C2H5O3Re (P21/c): calculated and measured properties

### Volume
| source | value | notes |
|---|---|---|
| rVV10 | 10.71 Å³/atom | calculated |
| r²SCAN+rVV10 | 10.44 Å³/atom | calculated |
| PET-OMat-S+D3(BJ) (machine-learned potential) | 10.96 Å³/atom | calculated |
| r²SCAN+D3(BJ) | 10.61 Å³/atom | calculated |
| HSE06+D3 | 11.27 Å³/atom | calculated |
| measured | 11.16 Å³/atom | 150 K, diffraction |